DFT results

GeI$_4$ in P$\bar{4}$3m, no. 215 (on the lattice of SnI4) was studied in SCAN, where its calculated minimum direct band gap equals 1.317 eV. Measurements on unstrained BaZrO3 (cubic perovskite, Pm-3m) find a smallest direct gap of 4.89 eV (UV-visible transmittance). Within HSE06@PBE, cubic BaZrO3 in Pm-3m (on the lattice of SrZrO3) is found to have a calculated minimum direct band gap of 5.343 eV. Within GGA-PBEsol, TiNiSi$_2$ in P4/mmm, no. 123 is found to have a density of states within about 0.2 eV of the Fermi energy of 0.481 states/eV per atom, an avg. Fermi velocity v$_F$ of 4.204 10⁵ m/s, a polycrystalline shear modulus in the Voigt-Reuss-Hill approximation of 52.02 GPa, a VRH Young's modulus of 141.7 GPa, an elastic constant C$_{11}$ of 214.6 GPa and an elastic constant C$_{12}$ of 176.7 GPa. Within rev-vdW-DF2, Mo4Se3Te5 in Pm (-3% biaxial strain in the (001) plane) is found to have a maximum first-shell bond length around molybdenum of 2.716 Å and a strain perpendicular to the (001) plane of 1.605 %.